Computed values

| Compound | Space group | System | Theory | Remark | Result | measured |
|---|---|---|---|---|---|---|
| In3AlGa2Se6 | - | sheet, +4.8% biaxial strain in its plane | GLLB-SC | - | conduction-band effective mass 0.20 m0 | - |
| Si2CGe | R3m, No. 160 | - | DFT (PBEsol) | - | cell volume per atom 14.8 Å³ per atom | - |
| Cr3Si-type V3Ge | - | - | DFT (PBEsol) | - | D(E) averaged from about 0.2 eV below to about 0.2 eV above EF 1.487 states/eV per atom | - |
| Li5TiNAs2 | P4/mmm, No. 123 | - | MACE-MPA-0 (machine-learned potential) | without LO-TO splitting | maximum zone-center phonon frequency (no LO-TO splitting) 587 cm-1 | - |
| K2MgF2Cl2 | I4/mmm, No. 139 | - | PET-MAD-S 1.6 (machine-learned potential) | - | cell volume per atom 23.3 Å³ per atom | - |
| Ru2PtNi | P4/mmm, No. 123 | uniaxial strain ε = +2.4% along [100] | DFT (PBE) | - | cell volume per atom 13.8 Å³ per atom | - |
| ordered Ge0.5Si0.5O2 | Cmmm, No. 65 | uniaxial strain ε = -0.8% along [100] | GW (G0W0@PBE) | - | calculated VBM–CBM gap 5.61 eV | - |
| PbSnO3 | Pm-3m | at 10 GPa | HSE06@PBE | - | calculated direct band gap 4.128 eV | PbSnO3 (Fd-3m) at ambient pressure: band gap 2.8 eV (powder, UV-vis diffuse reflectance) |
| SnPtTe4 | C2/m, No. 12 | - | PBE+D3(BJ) | without LO-TO splitting | maximum zone-center phonon frequency (no LO-TO splitting) 162 cm-1 | - |
| ε-CoSi | - | - | DFT-LDA | without LO-TO splitting | maximum zone-center phonon frequency (no LO-TO splitting) 452 cm-1 | highest zone-centre phonon 420 cm⁻¹ (single crystal, infrared reflectivity) |
| RbI | Pm-3m, No. 221 | same cell size and shape as CsI | MS2 | - | calculated direct band gap 4.101 eV | unstrained RbI (rocksalt, Fm-3m): band gap 6.1 eV |
| BiNbO4 | Cmmm, No. 65 | - | vdW-DF-cx | without LO-TO splitting | maximum zone-center phonon frequency (no LO-TO splitting) 735 cm-1 | BiNbO4 (Pnna): highest zone-centre phonon 894 cm⁻¹ (powder, Raman scattering at room temperature) |